## PtPb [P63/mmc]
PBE results
remark: doubtful: it includes the strain energy of another functional's geometry
formation energy per atom: -0.1 eV per atom
experiment: formation enthalpy = -69.39 kJ/mol (high-temperature direct synthesis calorimetry)

## RhSb2Se8 [P-1, #2]
PET-OMAD-S (machine-learned potential) results
formation energy per atom: -0.2 eV per atom